Simulation summary

## CaY4Mg3Al4Hf4O24 [I-4]
an estimate of Ce³⁺'s light (r²SCAN+U ΔSCF and a learned potential's force constants) results
estimated Stokes shift of Ce³⁺: 0.22 eV
estimated width of each of Ce³⁺'s two emission bands at 300 K: 194 meV

## NbGaGe (113) [Fdd2]
r2SCAN results
surface energy: 1.74 J/m²

## CsNa2BO3 [Pmmn]
r2SCAN results
density: 3.93 g/cm³
energy above competing phases: -16 meV/atom
cohesive energy: 4.63 eV/atom

## Sc2GeO5 [Pnma]
HSE06 results
computed band gap: 5.32 eV

## scandium phosphide [F-43m]
r²SCAN+rVV10 results
shear modulus: 11 GPa
Young's modulus: 30 GPa

## cesium hexafluorotantalate [R-3]
r2SCAN results
formation energy: -3.53 eV per atom

## AlAs2O6 [P63]
r2SCAN results
volume: 12.4 Å³ per atom

## NaLi2Tl3Cu2In2S10 [C2]
r2SCAN results
density: 4.71 g/cm³
energy above competing phases: 29 meV/atom

## NaSrZnSiC6 [R3m]
r2SCAN results
density: 3.18 g/cm³
energy above competing phases: 9 meV/atom
cohesive energy: 5.63 eV/atom
states at Fermi level: 0.19 per eV per atom

## distrontium iridium tetroxide [P-62m]
a learned potential, on slabs that it relaxed and DFT didn't results
mean surface energy of the equilibrium shape, from slabs that a learned potential relaxed and DFT didn't: 1.22 J/m²
share of the equilibrium shape on its main form of face, from slabs that a learned potential relaxed and DFT didn't: 46 %
flatness of the equilibrium shape, from slabs that a learned potential relaxed and DFT didn't: 1.09
elongation of the equilibrium shape, from slabs that a learned potential relaxed and DFT didn't: 1
sphericity of the equilibrium shape, from slabs that a learned potential relaxed and DFT didn't: 0.94

## SrCa2SiO5 [R3m]
r2SCAN results
density: 3.54 g/cm³
energy above competing phases: 68 meV/atom
cohesive energy: 5.98 eV/atom

## TaMo2O6 [P42/mnm]
r2SCAN results
density: 7.50 g/cm³
energy above competing phases: 56 meV/atom
cohesive energy: 6.41 eV/atom
states at Fermi level: 0.04 per eV per atom